First-principles data

Within SevenNet-0 (machine-learned potential), RhAlCu2 (Pmm2) (biaxially strained by -2% in the (001) plane) is found to have a volume of 13.2 Å³ per atom.

Experimentally, unstrained Ba2LaRuO6 (P-1) has a volume of 15.59 Å³/atom (diffraction). Ba2LaRuO6 (R-3) (+1.6% axial strain in the [1-100] direction) was studied in SevenNet-l3i5 (machine-learned potential), where its volume equals 16.2 Å³ per atom.

Within DFT (r2SCAN), SrMnP (P4/nmm) (remark: doubtful) is found to have a volume of 22.6 Å³ per atom.

Mg3Be4STe6 (R3m) was studied in MACE-MPA-0 (machine-learned potential), where its volume equals 26.1 Å³ per atom.